First-principles data

crystal & symmetry & system & experimental value & method & mean atomic volume [Å3/atom] \\
\hline
GePb$_{2}$C$_{2}$ & R3m, rhombohedral & - & - & vdW-DF & 20.8 \\
Ge$_{5}$SiN$_{8}$ & R-3m, rhombohedral & +1% biaxial strain in the (10-10) plane & - & GGA-PBEsol & 9.8 \\
InAlPBi & R3m, rhombohedral & -1.5% biaxial strain in the (0001) plane & - & DFT-LDA & 27.0 \\
wurtzite AlSb & P63mc & - & AlSb (F-43m): volume = 28.86 Å³/atom (diffraction) & GGA-PBE & 30.2 \\
Zn$_{3}$LaSi$_{2}$ & P6/mmm, hexagonal & - & - & SevenNet-l3i5 (machine-learned potential) & 18.5 \\
niobium(V) oxide & Cmmm, orthorhombic & +2% uniaxial strain along [001] & unstrained Nb2O5 (C2/c): volume = 11.91 Å³/atom (diffraction) & PET-OMAD-S (machine-learned potential) & 14.0 \\
SnTi$_{2}$SrO$_{6}$ & P4/mmm, tetragonal & at 1.5 GPa & - & PET-OMat-S (machine-learned potential) & 12.2 \\
α-cristobalite silica & P4$_{1}$2$_{1}$2, tetragonal & +1% biaxial strain in the (100) plane & unstrained SiO2 (P41212): volume = 14.27 Å³/atom (296 K, diffraction) & PET-OMat-S (machine-learned potential) & 15.6 \\
Co$_{3}$K$_{2}$O$_{4}$ & C2/c, monoclinic & - & - & PBE+U & 15.0 \\
GaIn$_{3}$BN$_{5}$ & R3m, rhombohedral & - & - & GGA-PBE & 13.2 \\
PbZrSr$_{2}$O$_{6}$ & P4/mmm, tetragonal & - & - & r²SCAN & 14.8 \\
Co$_{2}$Cu & P-3m1, trigonal & - & - & GGA-PBEsol & 10.7 \\
FeNiB & Ima2 & - & - & GGA-PBEsol & 8.6 \\
Hf$_{2}$CN & P4/mmm, tetragonal & - & - & DFT-LDA & 11.6 \\
PdCuNa$_{4}$F$_{8}$ & P-1, triclinic & - & - & r²SCAN & 12.5 \\
ScB$_{5}$P$_{6}$ & Amm2, orthorhombic & - & - & PBE+D3(BJ) & 15.5 \\
Li2NbBiSe6 & R-3 & - & - & GGA-PBEsol & 22.2 \\
MoW$_{3}$S$_{4}$Se$_{4}$ & Pm, monoclinic & +0.75% uniaxial strain along [010] & - & GFN1-xTB (tight binding) & 18.1 \\
GeSn$_{2}$C$_{2}$ & R3m, rhombohedral & - & - & rev-vdW-DF2 & 17.4 \\
Bi$_{5}$SbSe$_{2}$Te$_{7}$ & P3m1, trigonal & -0.5% biaxial strain in the (0001) plane & - & rVV10 & 34.2 \\
Al$_{2}$LuLaO$_{6}$ & P4/mmm, tetragonal & at 1.5 GPa & - & PET-OMat-S (machine-learned potential) & 10.4 \\
AlB2N3 & Cmc21 & at 16 GPa & - & GGA-PBE & 7.0 \\
Bi$_{2}$SeTe$_{2}$ & R3m, rhombohedral & - & - & rev-vdW-DF2 & 32.6 \\
SnSiGe$_{2}$ & Cm, monoclinic & -1% biaxial strain in the (100) plane & - & GFN1-xTB (tight binding) & 25.1 \\
PbSi$_{3}$C$_{2}$Ge$_{2}$ & Cm, monoclinic & - & - & GGA-PBEsol & 17.9 \\
Pd$_{2}$Pt$_{2}$GeSi$_{3}$ & Pm, monoclinic & - & - & GGA-PBE & 15.6 \\
PtPdGe$_{2}$ & P4mm, tetragonal & - & - & MACE-MPA-0 (machine-learned potential) & 16.0 \\
GaIn$_{3}$O$_{6}$ & R-3, rhombohedral & R-3 order with 50% unlike pairs & - & r2SCAN+D3(BJ)-ATM & 11.9 \\
AlGa$_{2}$PAs$_{2}$ & C2, monoclinic & +1.5% biaxial strain in the (001) plane & - & GGA-PBEsol & 22.2 \\
Ta$_{3}$HfCN$_{3}$ & Amm2, orthorhombic & - & - & r²SCAN & 11.0 \\
NbTi3O8 & C2/m & +0.75% biaxial strain in the (001) plane & - & PET-OMat-S (machine-learned potential) & 11.2 \\
ZrHf3Si4 & Pm & +1.2% biaxial strain in the (001) plane & - & PET-OMat-S (machine-learned potential) & 17.5 \\